First-principles data

PET-OMAD-S (machine-learned potential) gives B5P3As2 in No. 160 a bulk modulus of 148 GPa.

When unstrained H2CdO2 (Cm) is measured, the volume is 9.85 Å³/atom (diffraction). LDA gives H2CdO2 in No. 164 (under biaxial strain of -1.6% in the (0001) plane) a volume of 8.8 Å³/atom.

rev-vdW-DF2 gives rock-salt SiC in Fm-3m a density of states within about 0.2 eV of the Fermi level of 0.147 states/eV per atom, an energy relative to the Pmm2 structure of -322.3 meV/atom and a mean Fermi velocity of 4.795 10⁵ m/s.

MACE-MPA-0 (machine-learned potential) predicts that Sr2RuTaO6 in No. 123 has a shear modulus (Hill average) of 65.83 GPa and a Young's modulus (Hill average) of 173.6 GPa.

As measured, TaN (P6/mmm) has a volume of 11.28 Å³/atom (diffraction). LDA predicts that δ-TaN has a volume of 10.4 Å³/atom.

PET-OMat-S (machine-learned potential) gives Hf2TiVN4 in No. 99 (remark: without LO-TO splitting) a highest zone-center phonon of 648 cm-1.

Experimentally, unstrained ZrO2 (P21/c) has a volume of 11.88 Å³/atom (diffraction). PET-OMat-S (machine-learned potential) predicts that baddeleyite (ZrO2) (under biaxial strain of -1.5% in the (010) plane) has a volume of 11.8 Å³/atom.

In experiments on unstrained Nb2Se3 (P21/m), the volume is 20.02 Å³/atom (diffraction). GFN1-xTB (tight binding) predicts that Nb2Se3 in P21/m (-2.4% uniaxial strain along [100]) has a volume of 18.0 Å³/atom.